Simulation summary

monoclinic Li2CO3; PBE0; lattice constant a: 8.288 Å; lattice constant b: 4.962 Å; lattice constant c: 6.250 Å; cell angle β: 114.15 degrees; vs observed: a = 8.361, b = 4.977, c = 6.196 Å (298 K, neutron powder diffraction, on the paper's own axes)
BaCoF4 (Cmc21); r2SCAN+D3; lattice constant a: 4.198 Å; lattice constant b: 14.399 Å; lattice constant c: 5.817 Å; vs observed: a = 4.21, b = 14.628, c = 5.852 Å (diffraction, on the paper's own axes)
triclinic WOF4 (P-1, No. 2); LDA; lattice constant a: 4.863 Å; lattice constant b: 8.369 Å; lattice constant c: 8.389 Å; cell angle α: 112.61 degrees; cell angle β: 94.10 degrees; cell angle γ: 94.31 degrees
berndtite (SnS2) (P-3m1, No. 164); r2SCAN+D3; lattice constant a: 3.659 Å; lattice constant c: 5.954 Å; vs observed: a = 3.67 Å (CdI2-type layered, single crystal, HRTEM)
NaGe3P3 (Pmc21); vdW-DF2; lattice constant a: 3.771 Å; lattice constant b: 8.559 Å; lattice constant c: 10.789 Å; vs observed: a = 3.628, b = 8.407, c = 10.332 Å (93 K, diffraction, on the paper's own axes)
cubic Sr2AlNbO6 (Fm-3m, No. 225); r2SCAN0; lattice constant a: 7.739 Å; vs observed: a = 7.786 Å (experimental cell edge)
Ag2MoO4 (Fd-3m); PBE+U; lattice constant a: 9.439 Å; vs observed: a = 9.318 Å (β, cubic spinel)
orthorhombic Cs2HgSe2 (Pbam, No. 55); optB86b-vdW; lattice constant a: 8.237 Å; lattice constant b: 10.261 Å; lattice constant c: 4.739 Å; vs observed: a = 8.185, b = 10.33, c = 4.711 Å (100 K, diffraction, on the paper's own axes)
CdGeP2 chalcopyrite; MS2; lattice constant a: 5.740 Å; lattice constant c: 10.786 Å; vs observed: a = 5.741, c = 10.775 Å
TiP-type MoC; PBE0; lattice constant a: 3.000 Å; lattice constant c: 10.491 Å; vs observed: a = 2.932, c = 10.97 Å (γ', TiP type, probably stabilised by oxygen or other impurities)
trigonal FeI2 (P-3m1, No. 164); HSE06+D3 (remark: D3 may have made this false); lattice constant a: 4.002 Å; lattice constant c: 6.548 Å; vs observed: a = 4.04, c = 6.75 Å (CdI2 type)
RbPb2Br5 (I4/mcm); AM05; lattice constant a: 8.421 Å; lattice constant c: 15.291 Å; vs observed: a = 8.445, c = 14.593 Å (tetragonal (NH4)Pb2Br5 type, 300 K, synchrotron X-ray powder diffraction)